Calculated properties

simple cubic Sn
functional: MACE-MPA-0 (machine-learned potential)
cell volume per atom: 29 Å3/atom
measured: Sn (I41/amd): volume 27.06 Å³/atom (298 K, diffraction)

Bi3SbSeTe5 (space group Cm), -1% biaxial strain in the (100) plane
functional: GFN1-xTB (tight binding)
cell volume per atom: 29 Å3/atom

tetragonal V2Se5 (space group I4/mmm)
functional: PBEsol
DOS within ~0.2 eV of E_F: 0.761 states/eV per atom

hexagonal Ga3Hf5 (space group P6_3/mcm), -1.2% (0001) biaxial strain
functional: PET-MAD-S 1.6 (machine-learned potential)
strain energy E_s: 5.091 meV/atom
mean in-plane normal stress in the tension-positive convention: -3.526 GPa

trigonal Mn2SrAs2 (space group P-3m1), +1% (0001) biaxial strain
functional: PBEsol
remark: not the ground state
unit-cell parameter a: 4.001 angstrom
c: 7.209 angstrom
density ρ: 5.770 g/cm^3
average nearest-neighbour interatomic distance: 2.515 angstrom
shortest Mn–X distance (X in the first shell): 2.373 angstrom
maximum first-shell bond length around manganese: 2.429 angstrom
measured: Mn2SrAs2 (trigonal, corrugated honeycomb Mn layers, P-3m1): a = 4.29, c = 7.24 Å (single crystal, 5 K, single-crystal neutron diffraction)

orthorhombic Ir3PdGeSi (space group Pmma)
functional: PBE
cell volume per atom: 15 Å3/atom

cubic AlMn (space group Pm-3m), in the unit cell of MnPt
functional: LDA
largest local magnetic moment (spin contribution): 2.296 μB
measured: unstrained AlMn (τ, P4/mmm): ordered moment 1.94 μB (for Mn)

hexagonal ordered Ti6InSn0.5Si0.5 (space group P-6m2)
functional: LDA
remark: doubtful: it includes the strain energy of another functional's geometry
formation energy from the elements: -0.3 eV per atom

Pb2CdSeTe2 (space group P3m1), at 3 GPa
functional: PBE
single-crystal elastic constant C44: 31.27 GPa
Poisson's ratio ν_H in the Hill approximation: 0.329
polycrystalline longitudinal sound velocity: 3.293 km s⁻¹
S-wave velocity of the polycrystalline material: 1.661 km s⁻¹
elastic-constant Debye temperature T_D: 178.9 K

orthorhombic ordered Sc0.5In0.5N (space group Imma)
functional: PBE
density ρ: 6.348 g/cm^3
average nearest-neighbour interatomic distance: 2.278 angstrom
unit-cell parameter a: 6.557 angstrom
lattice parameter b: 9.202 angstrom
c: 6.513 angstrom

rocksalt VC
functional: r2SCAN
cell volume per atom: 9 Å3/atom
measured: volume 9.14 Å³/atom (diffraction)

tetragonal Co8MoNb2Ti (space group P-4m2)
functional: PET-OMat-S (machine-learned potential)
formation energy from the elements: -0.1 eV per atom

rhombohedral ordered MgS0.5Te0.5 (space group R3m)
functional: RPBE
lowest optical-branch frequency at the BZ center (negative for an imaginary mode): 59.97 cm-1

rhombohedral CrZrN2 (space group R-3m), under 6 GPa
functional: r2SCAN
DOS within ~0.2 eV of E_F: 0.184 states/eV per atom
⟨v_F⟩: 7.304 10⁵ m/s
DOS spin polarization near E_F: -81.73 %
largest local magnetic moment (spin contribution): 2.350 μB

hexagonal AlInO3 (space group P6_3/mmc), under biaxial strain of +1.5% in the (0001) plane, other dimensions fixed
functional: LAK
m_e*: 0.29 mₑ

tetragonal Tl2FBr (space group P4/mmm)
functional: r2SCAN+rVV10
reciprocal of the direction-averaged inverse hole effective mass: 0.320 mₑ